Crystal	Symmetry	System	observed	Theory	Remark	Result
Mo₂NbSi₈W	P4/mmm	neutral Si monovacancy (VSi) (next to 4 Mo, 1 Nb and 5 Si), vs. pure elements, 48 atoms/cell	-	PBEsol	-	defect formation energy 3.23 eV
AuRb₃Sn₄ (100)	Pmmn	14.1 Å thick	-	HISS	-	EA 2.47 eV
Y3RhGe3	P-1	In substituting for Ge (next to 1 Ge, 3 Rh and 5 Y), 1 in 12	-	r2SCAN	-	lattice constant a 4.281 angstrom; lattice constant b 5.746 angstrom; unit-cell edge length c 13.38 angstrom; average bond length at the dopant site (9 nearest neighbors) 2.974 angstrom; lattice volume change on a per-atom basis 1.421 %
Hg₄MgSTe₄ (100)	I4̄m2	9.1 Å thick	-	PBEsol	-	calculated smallest valence-to-conduction band gap at the same k-point 0.626 eV
AuHf₄N₂Sn (112̄0)	P6̄m2	6.5 Å thick	-	optPBE-vdW	-	density of electronic states g(E) within roughly 0.2 eV on either side of the Fermi level 0.575 states/eV per atom
Ag₃Au₂	Fdd2	-	-	r²SCAN+SOC	-	calculated band gap 0.00 eV
CLa₃Sb	P6₃/mmc	-	-	PBEsol	-	density of electronic states g(E) within roughly 0.2 eV on either side of the Fermi level 0.947 states/eV per atom; Hill shear modulus 25.28 GPa; VRH-averaged elastic modulus E 65.35 GPa; elastic constant C11 90.58 GPa; elastic constant C12 47.25 GPa; elastic constant C13 23.04 GPa
Ag2SnSe3	Imm2	-	-	PET-OMat-S (machine-learned potential)	-	formation enthalpy -0.25 eV per atom
CCrMo₂N₂	P6̄m2	P incorporated on the N sublattice (PN), 1 of 8 replaced	-	r2SCAN	doubtful: the cells may be in different spin or electronic states, so their differences needn't come from the stated change	lattice constant a 2.897 angstrom; unit-cell edge length c 8.320 angstrom; lattice volume change on a per-atom basis 6.017 %
wurtzite silicon carbide	-	Ir incorporated on the Si sublattice (IrSi), dopant: Ir, 4.17%	-	r2SCAN	-	total magnetization of the cell 1 Bohr magnetons; maximum spin magnetic moment on a single atom 0.275 Bohr magnetons
BrIO₂Y₂	P4mm	-	-	LDA (VWN)	doubtful	orientationally averaged effective hole mass (harmonic average) 0.703 m0
Er₂Mg	I4/mmm	-	-	PBEsol	-	mean carrier speed at the Fermi energy 0.268 10⁵ m/s; maximum spin magnetic moment on a single atom 2.329 Bohr magnetons
Al₂La₅Sn	I4/mcm	neutral La monovacancy (VLa) (14-fold site), supercell of 32 atoms	-	r2SCAN	-	average displacement of first-nearest-neighbor atoms away from the defect site -0.049 angstrom; maximum host-atom displacement Δr_max 0.192 angstrom
As₃BiPSc₅	Imm2	-	-	PBEsol	-	density of electronic states g(E) within roughly 0.4 eV on either side of the Fermi level 0.211 states/eV per atom; mixing energy relative to Sc₅PBi₄ and Sc₅PAs₄ in the Immm structure 24.80 meV atom⁻¹
silver aluminate	I4̄2d	-	AgAlO2 (P63/mmc): volume = 11.09 Å³/atom (diffraction)	MACE-MPA-0 (machine-learned potential)	-	cell volume per atom 13.2 Å^3/atom
Ge₃SiSn₂ (100)	I4̄m2	H-capped slab of thickness 4.2 Å	-	r2SCAN	-	film thickness t between the outermost non-hydrogen atom centers 2.313 angstrom; smallest separation between two non-hydrogen atoms 2.373 angstrom